Simulation summary

Crystal  Space group  Method  Remark  Result  observed
Pr5Ta2O12  C2/m  r2SCAN  4f levels left out  formation energy relative to the convex hull 22 meV/atom; mass density 7.21 g cm⁻³; M_tot (excl. 4f) 0.00 μB per formula unit; formation energy E_f calculated with spin–orbit coupling (SOC) -3.465 eV/atom  -
Rh3PtBi4  P2/m, #10  r2SCAN  -  N(EF) including spin-orbit coupling 0.61 per eV per atom  -
Zr2Ti3Al  P-62c  r2SCAN  -  ρλ product along the least favorable axis 26.1 ×10⁻¹⁶ Ω m²  -
FrCmO2  P63/mmc, #194  HSE06  -  theoretical minimum direct band gap 3.32 eV; theoretical band gap including spin-orbit coupling 2.88 eV  -
GaTaO4  Pna21, #33  HSE06  -  theoretical minimum direct band gap 5.00 eV; theoretical band gap including spin-orbit coupling 4.85 eV; theoretical lowest direct bandgap including spin-orbit interaction 4.96 eV  GaTaO4 (P2/c): band gap 4.61 eV (powder, diffuse reflectance)
CuP4  P21/c  r2SCAN  -  shortest P–P distance 2.20 Å; distance between the nearest copper and phosphorus atoms 2.39 Å  -
Sc4SiSb  C2/c  r2SCAN  -  formation energy from the elements -0.70 eV/atom  -
MnRh2IrO8  Cmmm, #65  r2SCAN+U  -  mean Bader basin volume V_Bader of Mn 6.8 Å³; mean Bader basin volume V_Bader of Rh 10.8 Å³; mean Bader basin volume V_Bader of Ir 11.5 Å³; mean Bader basin volume V_Bader of O 10.3 Å³  -
NbAu3Zn2  P4/mmm, #123  r2SCAN  metallic, and in good metals electrons carry most of the heat  bulk-to-shear modulus ratio 4.04; longitudinal wave speed cL 3.81 km/s; sound velocity vT (shear mode) 1.64 km/s; average elastic wave velocity vm 1.86 km/s; Debye temp. 218 K; minimum lattice thermal conductivity κ_min 0.62 W/mK  -
Ba2Pd3Cu  R-3m, #166  r2SCAN  -  distance between the nearest palladium and copper atoms 2.75 Å; distance between the nearest barium and palladium atoms 3.17 Å  -
SrMnF4  Cmc21, #36  r2SCAN+U  -  density of states effective mass for electrons 0.60 m0; Nc at 300 K 1.2e+19 per cm³; energy separation to the next conduction band of the same spin 1.59 eV; valence-band hole effective mass 17 m0; mdh* 25 m0; hole effective density of states (Nv) at 300 K 3.1e+21 per cm³  -
Sr2Pd5Zn5  Pmmm  r2SCAN  -  real permittivity ε′ at 633 nm -10; imaginary part of the relative permittivity at 633 nm 12  -
Gd2CBr  P63/mmc, #194  r2SCAN  -  average QTAIM charge of Gd 1.53 e; average QTAIM charge of C -2.20 e; average QTAIM charge of Br -0.85 e  -
Y2AuB2  Cmmm, #65  r2SCAN  -  bandwidth of hyperbolic dispersion 0.00 eV; mean imaginary part of the interband dielectric function from 800 to 2500 nm 21  -
CuRh2F11  Iba2, #45  r2SCAN+U+rVV10  -  formation energy relative to the convex hull 67 meV/atom; mass density 4.15 g cm⁻³  -
C15H16O5  P-1, #2  r2SCAN+rVV10  -  average QTAIM charge of C 0.33 e; average QTAIM charge of H 0.05 e; average QTAIM charge of O -1.17 e  -
RbLaHgS3  Cmcm, #63  r2SCAN+rVV10  -  distance between the nearest mercury and sulfur atoms 2.48 Å; distance between the nearest lanthanum and sulfur atoms 2.91 Å; distance between the nearest rubidium and sulfur atoms 3.33 Å  -
Zr6NbAu  I4/mmm  r2SCAN  -  distance between the nearest zirconium and gold atoms 2.94 Å; distance between the nearest zirconium and niobium atoms 2.94 Å; shortest Zr–Zr distance 3.06 Å  -
Au6Zn2Al  C2/m, #12  r2SCAN  -  450 nm reflectance 62 %; 550 nm reflectance 69 %; 633 nm reflectance 72 %; 650 nm reflectance 72 %  -
CsMo2O2(PO4)(P2O7)  P2/c, #13  r2SCAN+U  -  volume 15.1 Å3/atom  -
Ti4Co2AgIn4  P2/m, #10  r2SCAN  -  volume 17.6 Å3/atom  -
AgAuBr4  C2/c, #15  r2SCAN+rVV10 shifted to the HSE06 gap  -  long-wavelength index of refraction 2.52; ε∞ 6.34; real part of the complex refractive index at 589 nm 2.83; long-wavelength birefringence 0.510; refractive-index anisotropy at 589 nm 0.611; direct absorption onset at α = 1 μm⁻¹ 1.61 eV  -
PmScS3  Pnma, #62  HSE06  4f levels left out  theoretical minimum direct band gap 2.91 eV  -
CsNp2Cl6  C2/m  r2SCAN+rVV10  -  Np-projected spin moment magnitude from a calculation with spin-orbit coupling 3.78 Bohr magnetons; total spin magnetic moment with spin-orbit coupling 8.77 μB per formula unit  -
LuRuH4  Ama2, #40  r2SCAN  -  unscreened Drude ħω_p 3.77 eV; minimum Drude plasma frequency over polarization directions 1.13 eV; lowest plasmon frequency 2.14 eV; width of the transparency window above the plasmon 0.00 eV; solar absorptance of an opaque sample 59 %; T_vis of a 10 nm film 51 %  -
Hg3CdSe4  Pmn21, #31  r2SCAN+rVV10  -  bulk modulus B 52 GPa  -
TiPtZn  P63/mmc, #194  r2SCAN  -  d ln μ/d ln V of the magnetic moment μ 2.93; inverse volume compressibility 167 GPa  -
Hf6Rh5Pd  Immm, #71  r2SCAN  -  electronic density of states at the Fermi level N(EF) 0.65 per eV per atom  -
Cs2Np2VSe6  C2/m, #12  r2SCAN+rVV10  -  density of states effective mass for electrons 8.2 m0; Nc at 300 K 5.9e+20 per cm³; energy separation to the next conduction band of the same spin 0.00 eV; energy separation to the opposite-spin conduction band minimum 1.02 eV; valence-band hole effective mass 15 m0; mdh* 7.3 m0  -
Hf2ON2  P1, #1  r2SCAN  -  E_coh with spin-orbit coupling 7.35 eV/atom  -
Li2MgSnBr6  R3, #146  r2SCAN+rVV10  -  valence-band separation Ev1 − Ev2 0.93 eV  -
Zr3Al5  Pmmm, #47  r2SCAN  -  absorptive part of the interband relative permittivity at 3 eV 17; absorptive part of the interband relative permittivity at 5 eV 12  -